Calculated properties

At the PBE+D3(BJ) level, a sheet of beta-GaSe [P63/mmc] (1 layer) shows a calculated Eg of 2.0 eV. In the lab, GaSe (P63/mmc) shows a band gap of 3.0 eV (film, doped, 2 layers, 77 K, scanning tunnelling spectroscopy). At the PBE level, the (11-20) surface of AlBN2 [R3m] (7.2 Å film) shows a calculated Eg of 1.8 eV.